Simulation summary

| Compound | Space group | System | observed | Theory | Remark | Result |
|---|---|---|---|---|---|---|
| ZrMoS4 | Pm | - | - | rVV10 | - | electronic DOS in a window of about ±0.2 eV centered on the Fermi energy 0.664 states/eV per atom |
| AlGa₃SiO₈ | Cm | - | - | r²SCAN+D3(BJ)-ATM | - | electron effective mass m* 0.35 mₑ |
| In4NAs3 | Amm2 | -0.75% biaxial strain in the (001) plane | - | DFT-r2SCAN | - | first-shell As bond distance (max.) 2.689 Å; strain along the (001) plane normal 0.916 % |
| Ga₂AlP₂As | P3̄m1 | - | - | DFT-HSE06 | - | enthalpy of formation -0.13 eV per atom |
| K₃YNb₂O₈ | P3̄m1 | - | - | DFT-r2SCAN | - | a 6.100 Å; unit-cell parameter c 7.605 Å; density 3.523 g/cm³; average nearest-neighbor distance 2.045 Å; average nearest-neighbor distance for potassium atoms 2.664 Å |
| LuTiSbO₆ | P312 | - | - | DFT-PBEsol | - | second-order elastic constant C33 191.2 GPa; second-order elastic constant C44 89.47 GPa; ν_VRH 0.294; isotropic aggregate VP 6.299 km/s; transverse sound velocity vt of the polycrystalline aggregate 3.403 km/s; elastic-constant Debye temperature TD 492.6 K |
| Ti₃AgGa₂ | P4/mmm | - | - | DFT-r2SCAN | - | calculated band gap 0.00 eV |
| ZrNbAl₄ | F4̄3m | - | - | DFT-PBEsol | - | electronic DOS in a window of about ±0.4 eV centered on the Fermi energy 0.427 states/eV per atom |
| α-tantalum | - | - | volume 18.01 Å³/atom (diffraction) | DFT-HSE06 | - | atomic volume 18.1 Å³ per atom |
| yttrium niobate (YNbO₄) | P2/c | - | YNbO4 (monoclinic fergusonite, C2/c): band gap 4.55 eV (powder, UV-vis diffuse reflectance) | DFT-HSE06 | - | calculated band gap 5.05 eV |
| Na₄AuIBrCl | P2/m | - | - | DFT-PBEsol | - | transverse sound velocity vt of the polycrystalline aggregate 1.615 km/s; elastic-constant Debye temperature TD 179.2 K |
| Ta₂Se | P4/nmm | -2.4% uniaxial strain along [110], other dimensions held | - | rVV10 | without LO-TO splitting | highest phonon wavenumber at q = 0 (without LO–TO splitting) 203 cm-1 |